Simulation summary

1. Ca2BeN2 (C2/m): r²SCAN+rVV10 enthalpy of formation -1.15 eV per atom
2. samarium copper sulfide (SmCuS₂) (P2₁/c): DFT-r2SCAN (remark: 4f moments left out) magnetization M 0.00 μB per atom
3. příbramite (CuSbSe2) (Pnma): r²SCAN+D4 average volume per atom 23.6 Å³ per atom
4. Sr₂Pb intermetallic (Fm3̄m): r²SCAN with spin-orbit coupling spin splitting at the top of the valence band with the r2SCAN meta-GGA 0.000 meV, valence-band-edge Rashba constant calculated with r²SCAN 0.00 eV Å, conduction-band-edge spin splitting calculated with r²SCAN 0.000 meV, r2SCAN Rashba coefficient αR at the CBM 0.00 eV Å, valence-band-edge valley splitting calculated with r²SCAN 0.000 meV
5. Ag₂HgSiTe₄ (I4̄2m): r²SCAN+rVV10 average volume per atom 31.0 Å³ per atom
6. VNiPt intermetallic (Cmcm): DFT-r2SCAN magnetization M 0.00 μB per atom
7. magnesium iron hydride (Fm3̄m): DFT-PBE average volume per atom 7.3 Å³ per atom [experiment: volume 7.38 Å³/atom (diffraction)]
8. Co₆IrPd intermetallic (Fm3̄m): DFT-PBE ρ 11.23 g/cm^3, energy relative to competing phases 54 meV atom⁻¹, crystal binding energy relative to isolated atoms 5.09 eV per atom, D(EF) 1.40 per eV per atom
9. strontium lutetium oxide (Cmcm): DFT-PBE ρ 8.24 g/cm^3, energy relative to competing phases 27 meV atom⁻¹, crystal binding energy relative to isolated atoms 6.48 eV per atom
10. LiCaAl₄ intermetallic (F4̄3m): DFT-r2SCAN ρ 2.16 g/cm^3, energy relative to competing phases 56 meV atom⁻¹, crystal binding energy relative to isolated atoms 3.19 eV per atom, D(EF) 0.60 per eV per atom
11. neodymium copper oxide (NdCuO₂) (R3̄m): DFT-r2SCAN enthalpy of formation -2.45 eV per atom
12. BiAu3I6 (R-3): r²SCAN+rVV10 magnetization M 0.00 μB per atom
13. titanium manganese hydride (TiMnH₄) (I4₁/amd): DFT-PBEsol average volume per atom 6.2 Å³ per atom
14. yttrium rhenium iridium boride (Y₂ReIr₃B₄) (C2): DFT-PBE average volume per atom 14.9 Å³ per atom
15. YMnTl (P-62m): DFT-r2SCAN (remark: the magnetic order is undecided) largest local moment 4.31 Bohr magnetons, magnetization 0.26 T, magnitude of the spin polarisation of the Fermi-level density of states 30 %, lowest energy among non-FM spin configurations, referenced to FM -145 meV per magnetic atom
16. Rb2Sr4PbBi2 (I4/mmm): DFT-HSE06 theoretical band gap 0.87 eV
17. KBaF3 (R3c): DFT-r2SCAN average volume per atom 21.8 Å³ per atom
18. AgBiSeCl2 (Cmcm), gap: HSE06, wavelength: 589, thickness: 500: r²SCAN+rVV10 with independent particles and HSE06's gap, where absorption reaches 1 per μm photon energy at which the absorption coefficient reaches 1 μm⁻¹ 2.67 eV
19. T′-La2PdO4 (I4/mmm): DFT-HSE06 theoretical direct gap Eg^dir 1.35 eV
20. Ag2PbO2 (C2/c): DFT-HSE06 theoretical direct gap Eg^dir 2.49 eV
21. chalcopyrite CaGeN₂: PBEsol, Reuss's bound at 300 K bulk modulus in the Reuss approximation at 300 K calculated with the PBEsol functional 100.4 GPa
22. radium iridium fluoride (RaIrF₆) (R3̄): DFT-r2SCAN enthalpy of formation -2.71 eV per atom
23. FrTlLu2Se4 (P2/m), element: Tl: PBEsol, harmonic softest optical mode frequency at q = 0 in GGA-PBEsol (negative if unstable) -26 cm^-1, GGA-PBEsol frequency of the top Gamma-point phonon excluding the LO shift 174 cm^-1, minimum phonon wavenumber over wave vectors that double the unit cell (DFT-PBEsol, negative when imaginary) -30 cm^-1, PBEsol frequency of the most unstable phonon mode (negative, or 0 if no mode is unstable) -30 cm^-1, maximum lattice vibrational frequency at the PBEsol level 194 cm^-1
24. copper manganese tantalum oxide (Cu₂MnTaO₆) (C2/m): DFT-r2SCAN ρ 7.55 g/cm^3, energy relative to competing phases 90 meV atom⁻¹, crystal binding energy relative to isolated atoms 5.43 eV per atom, D(EF) 0.19 per eV per atom